Calculated properties

Task: estimate the r2SCAN+U result for triclinic cobalt iron fluoride Co$_{3}$Fe$_{2}$F$_{15}$ in P-1.
Answer: largest atom-resolved magnetic moment 4.05 μB, J$_{s}$ 0.00 T and ferromagnetic stabilization energy relative to the lowest competing magnetic order -160 meV per magnetic atom

Task: estimate the r2SCAN result for monoclinic sodium manganese fluoride NaMnF$_{4}$ in P2$_{1}$/c.
Answer: largest atom-resolved magnetic moment 3.19 μB, J$_{s}$ 0.00 T and ferromagnetic stabilization energy relative to the lowest competing magnetic order -1.5 meV per magnetic atom
In experiments on it, the ordered moment is 3.5 μB (for Mn, 4 K, neutron powder diffraction).

Q: What does r2SCAN+U+rVV10 give for rhombohedral aluminum chromium chloride AlCrCl$_{6}$ in R3 (remark: the magnetic order is undecided)?
A: The largest atom-resolved magnetic moment is 2.73 μB, the J$_{s}$ is 0.20 T and the ferromagnetic stabilization energy relative to the lowest competing magnetic order is 0.0 meV per magnetic atom.

Q: What does r2SCAN give for MnFeGe4 in Cm?
A: The largest atom-resolved magnetic moment is 3.25 μB, the J$_{s}$ is 0.00 T, the Fermi-level spin polarization magnitude is 0.0 % and the ferromagnetic stabilization energy relative to the lowest competing magnetic order is -82.1 meV per magnetic atom.

Q: What does r2SCAN+U give for tetragonal cobalt vanadium oxide CoV$_{2}$O$_{6}$ in I4/mmm?
A: The largest atom-resolved magnetic moment is 2.48 μB, the J$_{s}$ is 0.00 T and the ferromagnetic stabilization energy relative to the lowest competing magnetic order is -14 meV per magnetic atom.
Experiment gives CoV2O6 (C2/m) an ordered moment of 4.77 μB (for Co, 4 K, neutron powder diffraction). Experiment gives CoV2O6 (P-1) a saturation moment per atom of 0.3556 μB (single crystal, in a saturating field, magnetisation).

Task: estimate the r2SCAN result for monoclinic LuScCm$_{2}$O$_{6}$ in C2/m.
Answer: largest atom-resolved magnetic moment 6.34 μB, J$_{s}$ 0.00 T and ferromagnetic stabilization energy relative to the lowest competing magnetic order -11 meV per magnetic atom

Task: estimate the r2SCAN result for Ta4FeP in P4/nbm.
Answer: largest atom-resolved magnetic moment 1.47 μB, J$_{s}$ 0.00 T, Fermi-level spin polarization magnitude 0.0 % and ferromagnetic stabilization energy relative to the lowest competing magnetic order -34.2 meV per magnetic atom

Task: estimate the r2SCAN result for tetragonal Ti$_{2}$Sr$_{2}$Sb$_{2}$OF$_{2}$ in I4/mmm (remark: the magnetic order is undecided).
Answer: largest atom-resolved magnetic moment 0.45 μB and Fermi-level spin polarization magnitude 26 %

Task: estimate the r2SCAN result for orthorhombic barium copper palladium oxide Ba$_{3}$CuPdO$_{5}$ in Cmmm.
Answer: largest atom-resolved magnetic moment 0.48 μB, J$_{s}$ 0.00 T and ferromagnetic stabilization energy relative to the lowest competing magnetic order -73 meV per magnetic atom

Task: estimate the r2SCAN+U+rVV10 result for Fe3Cl8 in P3121.
Answer: largest atom-resolved magnetic moment 4.03 μB, J$_{s}$ 0.00 T and ferromagnetic stabilization energy relative to the lowest competing magnetic order -8 meV per magnetic atom

Q: What does r2SCAN give for tetragonal rhodium vanadium oxide RhV$_{2}$O$_{6}$ in P4$_{2}$/mnm?
A: The largest atom-resolved magnetic moment is 0.52 μB, the J$_{s}$ is 0.13 T, the Fermi-level spin polarization magnitude is 100 % and the ferromagnetic stabilization energy relative to the lowest competing magnetic order is 27 meV per magnetic atom.

Task: estimate the r2SCAN+rVV10 result for monoclinic GdCCl in C2/m.
Answer: largest atom-resolved magnetic moment 6.89 μB, J$_{s}$ 0.00 T, Fermi-level spin polarization magnitude 0.0 % and ferromagnetic stabilization energy relative to the lowest competing magnetic order -12 meV per magnetic atom